Ni2AsI in #160
functional: PET-OMat-S (machine-learned potential)
cell volume per atom: 21.3 Å^3/atom

cubic lanthanum aluminium oxide, +3% uniaxial strain along [110]
functional: GW (G0W0@PBE)
theoretical lowest direct band-gap energy E_dir: 4.569 eV
measured: unstrained LaAlO3 (R-3c): band gap = 5.6 eV (single crystal, optical measurement)

spinel ZnIn2O4 in Fd-3m
functional: DFT (PBEsol)
calculated density: 6.714 g/cm³
mean nearest-neighbour distance: 2.066 Å
lattice parameter a: 8.923 Å
mean bond length between the In site and its 6 nearest neighbours: 2.181 Å

γ-Co2Zn11
functional: LAK
remark: doubtful
electronic DOS in a window of about ±0.4 eV centered on the Fermi energy: 0.390 states/eV per atom